2H-SiGe, (10-10) surface plane, 6.8 Å film with H-terminated surfaces by HSE06@PBE -> E_vac − E_CBM 3.2 eV
magnesium germanium nitride (MgGeN2) in R3m, rhombohedral, (11-20) surface plane, film 6.4 angstroms in thickness by GGA-PBEsol -> E_vac − E_CBM 4.1 eV
zinc metastannate (ZnSnO3) in C2/m, monoclinic, (100) surface plane, film 12.6 angstroms in thickness by optB86b-vdW+U -> E_vac − E_CBM 5.7 eV
In2Ga3P2As3 in Imm2, (010) surface, 4.1 Å film by LDA -> E_vac − E_CBM 4.0 eV
niobium pentoxide (Nb2O5), neutral V_O defect (site 4 of 5) in a sheet, 28 atoms per supercell by HSE06 (remark: doubtful) -> E_vac − E_CBM 4.9 eV
AlInO3 in P6_3/mmc, hexagonal, (10-10) surface plane, film 11.3 angstroms in thickness by HSE06@PBE -> E_vac − E_CBM 3.9 eV
In2SeS, As_Se defect in a sheet, sublattice concentration 1/8 by r²SCAN -> E_vac − E_CBM 5.6 eV
FeB-type lanthanum monosilicide, (010) surface plane, film 4.0 angstroms in thickness by GGA-PBE -> E_vac − E_CBM 2.3 eV
rutile tin dioxide in P4_2/mnm, tetragonal, (001) surface plane, film 8.0 angstroms in thickness by vdW-DF-cx -> E_vac − E_CBM 6.0 eV; vs lab value: SnO2 (P42/mnm): electron affinity 4.8 eV
BiSbSeTe2 in C2/m, monoclinic, 2D form, 1 ML by PBE0@PBE -> E_vac − E_CBM 3.9 eV
wurtzite cadmium telluride in P6_3mc, hexagonal, (11-20) surface plane, film 7.0 angstroms in thickness by PBEsol+D3(BJ) -> E_vac − E_CBM 3.4 eV; vs lab value: CdTe (F-43m): electron affinity 4.28 eV (p-type)
CdZnTe2 in I-42d, tetragonal, (110) surface plane, film 4.4 angstroms in thickness by GGA-PBE -> E_vac − E_CBM 3.2 eV
AlCl3 in C2/m, sheet, 2 layers by rev-vdW-DF2 -> E_vac − E_CBM 2.7 eV
α-germanium selenide in Pnma, orthorhombic, 2D form, layer count 4 by LDA -> E_vac − E_CBM 4.0 eV; vs lab value: GeSe (Pnma): electron affinity 4.27 eV (ionisation energy less the band gap)
AgCuCl2 in P3m1, (11-20) surface, 3.9 Å film by GGA-PBE -> E_vac − E_CBM 3.7 eV
InSe in R3m, sheet, 2 layers by revPBE+D3(BJ) -> E_vac − E_CBM 4.4 eV; vs lab value: InSe (layered, R3m): electron affinity 4.45 eV (few layers)
mercury telluride (HgTe), slab cut parallel to the (110) plane, t ≈ 7 Å, outermost Te atoms replaced with Se by GGA-PBEsol -> E_vac − E_CBM 5.0 eV
anatase hafnium oxide, (001) surface plane, film 7.9 angstroms in thickness by GGA-PBE -> E_vac − E_CBM 2.1 eV; vs lab value: HfO2 (phase not stated): electron affinity 2.7 eV
In3Ga2PAs4 in Imm2, orthorhombic, (100) surface plane, film 4.2 angstroms in thickness by GGA-PBE -> E_vac − E_CBM 3.9 eV
monoclinic zirconia, (010) surface plane, film 10.5 angstroms in thickness by LDA -> E_vac − E_CBM 1.9 eV; vs lab value: ZrO2 (phase not stated): electron affinity 2.4 eV
AlB3N4, 2D form by rSCAN -> E_vac − E_CBM 1.3 eV
1T-SnSSe, 2D form, layer count 3 by PBE+D3(BJ) (remark: doubtful) -> E_vac − E_CBM 5.0 eV
alpha-gallium oxide in R-3c, rhombohedral, (0001) surface plane, film 4.5 angstroms in thickness by revPBE -> E_vac − E_CBM 3.5 eV; vs lab value: Ga2O3 (C2/m): electron affinity 4 eV
aluminum nitride (AlN), (10-10) surface plane, film 5.4 angstroms in thickness by GGA-PBEsol -> E_vac − E_CBM 3.2 eV; vs lab value: AlN (P63mc): electron affinity 1.9 eV
Sc3Al2N5 in C2/m, monoclinic, (100) surface plane, film 8.8 angstroms in thickness by GGA-PBEsol -> E_vac − E_CBM 3.1 eV
2H-tungsten ditelluride, 2D form, layer count 2 by r²SCAN -> E_vac − E_CBM 3.6 eV
wurtzite boron nitride, (10-10) surface plane, film 11.1 angstroms in thickness by LDA -> E_vac − E_CBM 3.0 eV; vs lab value: BN (cubic, F-43m): electron affinity -0.3 eV
In3GaSe4 in Pm, monoclinic, 2D form, layer count 2 by revPBE+D3(BJ) (remark: doubtful) -> E_vac − E_CBM 4.5 eV
β-germanium nitride in P6_3/m, hexagonal, (0001) surface plane, film 6.2 angstroms in thickness by r²SCAN -> E_vac − E_CBM 5.1 eV
wurtzite CdSe in P63mc, (10-10) surface, 11.4 Å film by GGA-PBEsol -> E_vac − E_CBM 4.6 eV; vs lab value: CdSe (wurtzite, P63mc): electron affinity 4.95 eV (300 K)
Si2Ge2H, 2D form, Br substitution at the outermost H sites by r²SCAN -> E_vac − E_CBM 4.9 eV
In2TeSe in R3m, sheet, 2 layers by HSE06@PBE (remark: doubtful) -> E_vac − E_CBM 4.0 eV